Calculated properties

Q: What does PET-OMAD-S (machine-learned potential) give for Sc3In2GaN6 (scandium indium gallium nitride) (#156)?
A: The E_f is -1.0 eV atom⁻¹.

Experiment gives unstrained HfSiO4 (amorphous) a band gap of 6.0 eV.
Q: What does GGA-PBEsol give for HfSiO4 (Fmmm) (-1.6% uniaxial strain along [010])?
A: The calculated electronic band gap is 4.4 eV.

Q: What does LDA give for ordered Ga0.25Al0.75N (#6) (-2% (010) biaxial strain)?
A: The hole eff. mass (directional harmonic avg.) is 0.645 m_0.

Task: estimate the GGA-PBE result for intermetallic MgLiSn (#216).
Answer: E_f -0.1 eV atom⁻¹

Task: estimate the GGA-PBEsol result for ZrTa8AlC6 (P-6m2) (-0.8% biaxial strain in the (0001) plane).
Answer: strain perpendicular to the (0001) plane 0.539 %

Task: estimate the GGA-PBE result for intermetallic TiV (#221) (remark: doubtful).
Answer: E_f 0.1 eV atom⁻¹

Task: estimate the GGA-PBEsol result for Zn3InAlO6 (zinc indium aluminum oxide) (#160) (remark: doubtful: the gap is so narrow that the bands may be inverted).
Answer: hole eff. mass (directional harmonic avg.) 0.532 m_0

When NiO (Fm-3m) is measured, the ordered moment is 1.77 μB (for Ni).
Task: estimate the GGA-PBE result for nickel oxide (#225) (remark: not the ground state).
Answer: near-Fermi-level density of states (DOS, window half-width ≈ 0.2 eV) 0.542 states/eV per atom, average vF 2.872 10⁵ m/s, spin polarization near EF 9.80 % and largest local spin magnetic moment μ_spin 1.468 μ_B

Q: What does SevenNet-l3i5 (machine-learned potential) give for intermetallic Hf3AuZn2 (#164)?
A: The wavenumber of the lowest-lying optical phonon at the Brillouin zone centre (negative if imaginary) is -25.29 1/cm.

Task: estimate the GGA-PBE result for MgCd2SSe2 (P-3m1).
Answer: density ρ 5.575 g/cm3, mean distance to the closest neighbouring atom 2.766 Å, unit-cell parameter a 3.953 Å, cell parameter along the c axis 9.667 Å and average nearest-neighbor distance at the 6-coordinate Cd site 2.810 Å

Task: estimate the GGA-PBEsol result for Zn2Na2CSe (#99) ([110] axis strained uniaxially by -1.5%).
Answer: unit-cell parameter a 3.823 Å, cell parameter along the c axis 7.122 Å, density ρ 4.273 g/cm3, mean distance to the closest neighbouring atom 2.440 Å, minimum first-shell coordination distance d_min of Se 2.778 Å and longest Se bond length in the first coordination shell 2.875 Å

Q: What does GGA-PBE give for ordered CdSe0.25Te0.75 (#166) (remark: doubtful)?
A: The near-Fermi-level density of states (DOS, window half-width ≈ 0.2 eV) is 0.371 states/eV per atom.

Task: estimate the PET-OMat-S (machine-learned potential) result for intermetallic GdYPt2Bi2 (#160).
Answer: E_f -1.0 eV atom⁻¹

Q: What does PET-OMat-S (machine-learned potential) give for AlMo (P4/mmm)?
A: The volume is 15 Å3/atom.

Q: What does GGA-PBE give for ordered Ga0.5Al0.5 (#166) (remark: doubtful)?
A: The cell parameter along the c axis is 13.98 Å.

Q: What does PET-OMat-S (machine-learned potential) give for Sr2NbTiO6 (strontium niobium titanium oxide) (#123) (-0.5% (001) biaxial strain)?
A: The volume is 13 Å3/atom.

When unstrained BaFI (P4/nmm) is measured, the static permittivity is 8.8.
Task: estimate the r²SCAN result for matlockite-type BaFI (#129) ([110] axis strained uniaxially by -2.25%) (remark: doubtful: it relaxed to a cell whose proportions differ from the given one's by over 8%).
Answer: static dielectric constant κ 9

Task: estimate the GGA-PBE result for Ge3C (#8).
Answer: near-Fermi-level density of states (DOS, window half-width ≈ 0.2 eV) 0.106 states/eV per atom

Task: estimate the HSE06@PBE result for cubic rubidium sulfide.
Answer: calculated smallest valence-to-conduction band gap at the same k-point 3.203 eV

Task: estimate the revPBE+D3(BJ) result for intermetallic Ga4Sn3Pb (#121) (P = 1.5 GPa).
Answer: near-Fermi-level density of states (DOS, window half-width ≈ 0.2 eV) 0.477 states/eV per atom

Q: What does r²SCAN give for Cs3CuMnO4 (cesium copper manganese oxide) (#63)?
A: The magnetization M is 0.4 μB/atom.

Task: estimate the bond-order (force field) result for Cd2ZnTe3 (Imm2) (+1.5% uniaxial strain along [001], other dimensions held).
Answer: wavenumber of the lowest-lying optical phonon at the Brillouin zone centre (negative if imaginary) 60.75 1/cm

Q: What does GGA-PBEsol give for Pb3Si5 (Amm2)?
A: The near-Fermi-level density of states (DOS, window half-width ≈ 0.2 eV) is 0.270 states/eV per atom.

Experimentally, Ga0.8Al0.2As (alloy, F-43m) has a band gap of 1.7 eV (film, host layers of quantum well solar cell).
Task: estimate the PBE0@PBE result for ordered Ga0.8Al0.2As (#8) ([010] axis strained uniaxially by +2%).
Answer: calculated smallest valence-to-conduction band gap at the same k-point 1.482 eV